DFT results

Within r2SCAN+SOC, monoclinic Au-Cu-In compound Au<sub>4</sub>Cu<sub>3</sub>In in C2/m, No. 12 is found to have a density of states within about 0.4 eV of the Fermi level of 0.284 states/eV per atom.
the tetragonal Mg-Zr-Ag compound Mg<sub>4</sub>ZrAg<sub>5</sub>(101) surface in P4/mmm, No. 123 (slab thickness = 12.4 Å) was studied in HSE12s (remark: doubtful: it includes the strain energy of another functional's geometry), where its surface energy equals 1.11 J/m².
Within r²SCAN, orthorhombic Mn-Pt compound MnPt<sub>5</sub> in Cmmm, No. 65 is found to have a density of states within about 0.2 eV of the Fermi level of 0.782 states/eV per atom, a spin polarisation near the Fermi level of 20.54 % and a largest spin moment on one atom of 4.032 μB.
cubic Cu<sub>3</sub>Ge (copper germanide) in Pm-3m, No. 221 was studied in HSE (remark: doubtful: it includes the strain energy of another functional's geometry), where its formation energy equals 0.00 eV per atom.
The (110) facet of tetragonal Zr<sub>2</sub>CoNiSb<sub>2</sub> (zirconium cobalt nickel antimonide) in I-42d, No. 122 (slab thickness = 6.4 Å) was studied in r2SCAN+rVV10, where its work function equals 4.08 eV.
rhombohedral Ta-W compound Ta<sub>2</sub>W<sub>5</sub> in R-3m, No. 166 was studied in MACE-MPA-0 (machine-learned potential), where its shear modulus (Hill average) equals 129.7 GPa, its Young's modulus (Hill average) equals 344.9 GPa, its elastic constant C11 equals 502.9 GPa, its elastic constant C12 equals 246.6 GPa, its elastic constant C13 equals 262.3 GPa and its elastic constant C33 equals 494.1 GPa.
Pb substituting for Sn in Ag2MnSnS4 in I-42m (1 in 4) was studied in PET-OMat-S (machine-learned potential), where its substitution energy equals 0.78 eV.
The (010) surface of CdSiN2 in Pna21 (16.7 Å film) was studied in GGA-PBEsol, where its ionization potential equals 5.74 eV.
Sn substituting for Si in β-ZrSi in Cmcm (1 in 12) was studied in optB88-vdW, where its density of states within about 0.4 eV of the Fermi level equals 0.367 states/eV per atom.
Mg substituting for Na in CsNaPH in P3m1 (1 in 9) was studied in r²SCAN, where its calculated widest gap near the Fermi level equals 0.852 eV and its calculated gap between filled and empty levels equals 0.000 eV.
Within r2SCAN+SOC, a Pb<sub>In</sub> center in rhombohedral Y-Zn-In compound Y<sub>4</sub>Zn<sub>3</sub>In in R-3m, No. 166 (1/4 substitution) (remark: doubtful: it includes the strain energy of another functional's geometry) is found to have a substitution energy of -0.09 eV.
The (110) surface of HfRhCoGa in F-43m (4.3 Å film) was studied in r²SCAN, where its density of states within about 0.2 eV of the Fermi level equals 0.547 states/eV per atom, its spin polarisation near the Fermi level equals -31.84 % and its largest spin moment on one atom equals 1.030 μB.
trigonal Ba1 Fe1 Na2 O8 V2 in P-3m1, No. 164 was studied in r²SCAN, where its lattice constant a equals 5.570 Å, its lattice constant c equals 7.002 Å, its density equals 4.140 g/cm³, its mean distance to the nearest neighbour equals 1.898 Å and its mean distance from Na to its nearest neighbour equals 2.298 Å. Experiment gives it a = 5.573, c = 7.103 Å (293 K, diffraction).
Within optB88-vdW, the rhombohedral La-Ir-Ag compound La<sub>2</sub>IrAg(11-20) surface in R-3m, No. 166 (slab thickness = 12.6 Å) is found to have a calculated band gap of 0.00 eV.
Within MACE-MPA-0 (machine-learned potential), a P<sub>As</sub> center (next to 3 Hf and 3 Y) in rhombohedral Y<sub>5</sub>Hf<sub>3</sub>As<sub>8</sub> (yttrium hafnium arsenide) in R-3m, No. 166 (1/16 substitution) is found to have a substitution energy of -0.31 eV.
Within r²SCAN, orthorhombic Cd1 Hg1 Mg2 Te8 Zn4 in Amm2, No. 38 is found to have a hole mass (harmonic mean over directions) of 0.274 m_e and an energy of mixing from MgCdZn2Te4 and MgHgZn2Te4 in the I-42m structure of -0.007 meV/atom.